Simulation summary

compound	symmetry	case	functional	remark	result	expt.
hexagonal gallium phosphide	-	-1.5% (11-20) biaxial strain	DFT (r2SCAN)	-	cell length a 3.805 Å; c lattice constant 6.240 Å; density 4.224 g/cm3; ⟨dNN⟩ 2.334 Å; minimum first-shell distance around P 2.334 Å; distance from P to its farthest first-shell neighbor 2.348 Å	GaP (P63mc): a = 3.842, c = 6.335 Å (nanostructure, synchrotron X-ray diffraction); unstrained GaP (F-43m): density 4.1297 g/cm³ (single crystal, 300 K)
As₂O₃ (arsenic(III) oxide)	#159	-	DFT (r2SCAN)	doubtful: two programs disagree under PBEsol	cell length a 7.964 Å	-
intermetallic Ti₂Ir	#139	-	DFT (r2SCAN)	-	cell length a 3.058 Å; c lattice constant 9.773 Å; density 10.46 g/cm3; ⟨dNN⟩ 2.681 Å	-
scandium hafnium telluride Sc₂HfTe₄	#65	-	DFT (r2SCAN)	-	cell length a 8.387 Å; lattice constant b 11.55 Å; c lattice constant 4.062 Å; density 6.574 g/cm3; ⟨dNN⟩ 2.901 Å; minimum first-shell distance around Te 2.887 Å	-
Nb3Au	P4/mmm	-	DFT (r2SCAN)	-	cell length a 3.377 Å; c lattice constant 6.240 Å; density 11.10 g/cm3; ⟨dNN⟩ 2.832 Å	-
potassium cadmium lead oxide K₂CdPbO₄	#10	-	hybrid DFT (HSE06)	-	cell length a 5.886 Å; lattice constant b 3.418 Å; c lattice constant 6.418 Å; density 6.230 g/cm3; ⟨dNN⟩ 2.335 Å; β angle of the conventional unit cell 107.6 degrees	-
lanthanum gold oxide LaAuO₃	#40	-	DFT (r2SCAN)	-	cell length a 5.704 Å; lattice constant b 13.16 Å; c lattice constant 4.036 Å; density 8.418 g/cm3; ⟨dNN⟩ 2.080 Å; average distance d_avg from Au to the 4 nearest atoms 1.998 Å	-
HfZrTiS6	Cm	-	r2SCAN+D3(BJ)	-	cell length a 13.17 Å; lattice constant b 3.576 Å; c lattice constant 8.494 Å; density 4.388 g/cm3; ⟨dNN⟩ 2.480 Å; β angle of the conventional unit cell 105.2 degrees	-
Al5AsSb4	R3m	at 2 GPa	DFT (r2SCAN)	-	cell length a 4.257 Å; c lattice constant 52.18 Å; density 4.239 g/cm3; ⟨dNN⟩ 2.582 Å; minimum first-shell distance around As 2.447 Å; distance from As to its farthest first-shell neighbor 2.552 Å	-
copper mercury indium telluride CuHg₂InTe₄	#8	+1.2% (010) biaxial strain	DFT (r2SCAN)	-	cell length a 17.01 Å; lattice constant b 4.467 Å; c lattice constant 7.905 Å; density 6.803 g/cm3; ⟨dNN⟩ 2.719 Å; minimum first-shell distance around Hg 2.784 Å	-
intermetallic Pd₄Ni	#69	-	DFT (PBEsol)	-	cell length a 3.838 Å; lattice constant b 3.839 Å; c lattice constant 18.73 Å; density 11.66 g/cm3; ⟨dNN⟩ 2.624 Å; average distance d_avg from Ni to the 12 nearest atoms 2.614 Å	-
YP₅ (yttrium pentaphosphide)	#11	uniaxial strain ε = -0.8% along [010]	hybrid DFT (HSE06)	-	cell length a 4.961 Å; lattice constant b 9.310 Å; c lattice constant 5.351 Å; density 3.349 g/cm3; ⟨dNN⟩ 2.292 Å; minimum first-shell distance around Y 2.931 Å	-
strontium hafnium vanadium oxide SrHfV₂O₈	#12	uniaxial strain ε = -1.5% along [001]	DFT (r2SCAN)	-	cell length a 8.780 Å; lattice constant b 5.755 Å; c lattice constant 7.234 Å; density 4.507 g/cm3; ⟨dNN⟩ 1.798 Å; minimum first-shell distance around O 1.642 Å	-
Al₃BN₂P₂	#115	+2.4% (001) biaxial strain	hybrid DFT (HSE06)	-	cell length a 3.397 Å; c lattice constant 9.071 Å; density 2.882 g/cm3; ⟨dNN⟩ 1.972 Å; minimum first-shell distance around Al 1.937 Å; distance from Al to its farthest first-shell neighbor 1.959 Å	-
In6WO12	R-3	+1.5% biaxial strain in the (0001) plane	DFT (r2SCAN)	-	cell length a 9.661 Å; c lattice constant 8.837 Å; density 7.426 g/cm3; ⟨dNN⟩ 2.035 Å; minimum first-shell distance around W 1.930 Å; distance from W to its farthest first-shell neighbor 1.930 Å	unstrained In6WO12 (R-3): a = 9.472, c = 8.939 Å (diffraction)
cesium copper telluride CsCuTe	#11	-	hybrid DFT (HSE06)	-	cell length a 5.830 Å; lattice constant b 16.64 Å; c lattice constant 5.427 Å; density 4.089 g/cm3; ⟨dNN⟩ 2.945 Å; average distance d_avg from Te to the 2 nearest atoms 2.459 Å	-
cesium tin gallium fluoride CsSnGaF₆	#1	-	DFT (PBEsol)	-	cell length a 5.661 Å; lattice constant b 5.683 Å; c lattice constant 5.812 Å; density 4.384 g/cm3; distance from F to its farthest first-shell neighbor 2.207 Å	-
beryllium zinc telluride BeZn₃Te₄	#215	+0.75% (111) biaxial strain	DFT (r2SCAN)	-	cell length a 6.023 Å; density 5.439 g/cm3; ⟨dNN⟩ 2.549 Å; minimum first-shell distance around Zn 2.640 Å; distance from Zn to its farthest first-shell neighbor 2.650 Å; strain perpendicular to the (111) plane -0.401 %	-
orthorhombic osmium diboride	#59	+1% (001) biaxial strain	DFT (r2SCAN)	-	cell length a 2.903 Å; lattice constant b 4.730 Å; c lattice constant 4.060 Å; density 12.62 g/cm3; ⟨dNN⟩ 1.952 Å; minimum first-shell distance around Os 2.166 Å	OsB2 (Pmmn): a = 4.684, b = 2.871, c = 4.075 Å (on the paper's own axes); unstrained OsB2 (Pmmn): density 12.828 g/cm³ (X-ray)
lanthanum hafnium zirconium oxide La₂HfZrO₇	#8	-	DFT (r2SCAN)	-	cell length a 7.156 Å; lattice constant b 10.07 Å; c lattice constant 5.637 Å; density 5.487 g/cm3; ⟨dNN⟩ 2.050 Å; β angle of the conventional unit cell 100.7 degrees	-
Ti3Ru	Immm	-2% biaxial strain in the (001) plane	DFT (r2SCAN)	-	cell length a 3.037 Å; lattice constant b 4.395 Å; c lattice constant 9.158 Å; density 6.648 g/cm3; ⟨dNN⟩ 2.609 Å; minimum first-shell distance around Ti 2.589 Å	-
BaTiF₆ (barium hexafluorotitanate)	#166	uniaxial strain ε = -1.2% along [11-20]	DFT (r2SCAN)	-	cell length a 7.414 Å; c lattice constant 7.235 Å; density 4.365 g/cm3; ⟨dNN⟩ 1.980 Å; minimum first-shell distance around Ti 1.869 Å; distance from Ti to its farthest first-shell neighbor 1.871 Å	unstrained BaTiF6 (BaSiF6 type, R-3m): a = 7.368, c = 7.252 Å
intermetallic Y₃Au₂Ga	#123	-	DFT (r2SCAN)	-	cell length a 3.571 Å; c lattice constant 10.81 Å; density 8.798 g/cm3; ⟨dNN⟩ 3.091 Å	-
Rb2PdF2Br2	Pmm2	-	DFT (r2SCAN)	-	cell length a 4.001 Å; lattice constant b 6.985 Å; c lattice constant 6.944 Å; density 4.066 g/cm3; ⟨dNN⟩ 2.398 Å; mean nearest-neighbor distance dNN(Br) 2.392 Å	-